Simulation summary

2H-copper gallium oxide / LDA / shear modulus (Hill average) 54.74 GPa / Young's modulus (Hill average) 148.6 GPa / elastic constant C11 248.2 GPa / elastic constant C12 88.90 GPa / elastic constant C13 114.3 GPa
TaNb3Sb4 (Pmm2) / MACE-MPA-0 (machine-learned potential) / shear modulus (Hill average) 67.82 GPa / Young's modulus (Hill average) 176.5 GPa / Poisson's ratio (Hill average) 0.301 / longitudinal speed of sound in a polycrystal 5.112 km/s / transverse speed of sound in a polycrystal 2.725 km/s / elastic Debye temperature 325.9 K
Mg3SeTe2 (P-3m1) / MACE-MPA-0 (machine-learned potential) / shear modulus (Hill average) 27.51 GPa / Young's modulus (Hill average) 69.19 GPa / elastic constant C11 82.68 GPa / elastic constant C12 29.23 GPa / elastic constant C13 28.54 GPa / elastic constant C33 90.00 GPa
rocksalt lead telluride / PET-OMAD-S (machine-learned potential) / shear modulus (Hill average) 19.82 GPa / Young's modulus (Hill average) 50.95 GPa / elastic constant C11 114.9 GPa / elastic constant C12 1.93 GPa / elastic constant C44 8.03 GPa / Poisson's ratio (Hill average) 0.285; vs measured: shear modulus 21.1 GPa (300 K, ultrasonic pulse-echo), Young's modulus 58 GPa, C11 108 GPa (303.2 K, measured by Houston et al.), C12 7.64 GPa (single crystal, 303.2 K), C44 13.43 GPa (single crystal, 303.2 K), Poisson's ratio 0.26
wurtzite indium antimonide / RPBE+D3 (remark: doubtful) / shear modulus (Hill average) 18.06 GPa / Young's modulus (Hill average) 47.02 GPa / elastic constant C11 64.86 GPa / elastic constant C12 32.08 GPa / elastic constant C13 20.28 GPa / elastic constant C33 81.61 GPa; vs measured: InSb (F-43m): shear modulus 23 GPa (isotropic average); InSb (zincblende, F-43m): Young's modulus 61.9 GPa (isotropic polycrystal average)
Mg2HfSiO6 (R3) / SevenNet-0 (machine-learned potential) / shear modulus (Hill average) 82.17 GPa / Young's modulus (Hill average) 209.4 GPa / elastic constant C11 323.0 GPa / elastic constant C12 138.9 GPa / elastic constant C13 73.31 GPa / elastic constant C33 221.1 GPa
Fe3ZnC (Pm-3m) / PET-OMat-S (machine-learned potential) / shear modulus (Hill average) 85.95 GPa / Young's modulus (Hill average) 221.1 GPa / elastic constant C11 363.4 GPa / elastic constant C12 76.73 GPa / elastic constant C44 60.23 GPa / Poisson's ratio (Hill average) 0.286
SrTiO3 (R3m) / PET-OMAD-S (machine-learned potential) (remark: doubtful: the cell is unstable against strain in DFT) / shear modulus (Hill average) 70.37 GPa / Young's modulus (Hill average) 181.6 GPa / elastic constant C11 290.4 GPa / elastic constant C12 94.60 GPa / elastic constant C13 68.99 GPa / elastic constant C33 256.6 GPa; vs measured: SrTiO3 (Pm-3m): Young's modulus 285 GPa; SrTiO3 (perovskite, Pm-3m): shear modulus 117 GPa (isotropic aggregate value)
RbAu3S2 (C2/m) / MACE-MPA-0 (machine-learned potential) / shear modulus (Hill average) 6.58 GPa / Young's modulus (Hill average) 17.00 GPa / Poisson's ratio (Hill average) 0.293 / longitudinal speed of sound in a polycrystal 1.819 km/s / transverse speed of sound in a polycrystal 0.985 km/s / elastic Debye temperature 105.0 K
Sr3FeTeO7 (I4mm) / CHGNet 0.3.0 (machine-learned potential) / shear modulus (Hill average) 41.60 GPa / Young's modulus (Hill average) 108.1 GPa / elastic constant C11 194.2 GPa / elastic constant C12 58.02 GPa / elastic constant C13 61.23 GPa / elastic constant C33 99.79 GPa
Co2PtNi2 (R3m) / PET-OMat-S (machine-learned potential) / shear modulus (Hill average) 98.30 GPa / Young's modulus (Hill average) 253.5 GPa / elastic constant C11 373.4 GPa / elastic constant C12 141.7 GPa / elastic constant C13 103.8 GPa / elastic constant C33 361.4 GPa
ZrW3O8 (P1) / PET-MAD-S 1.6 (machine-learned potential) / shear modulus (Hill average) 112.2 GPa / Young's modulus (Hill average) 290.3 GPa / Poisson's ratio (Hill average) 0.293 / longitudinal speed of sound in a polycrystal 6.165 km/s / transverse speed of sound in a polycrystal 3.333 km/s / elastic Debye temperature 504.8 K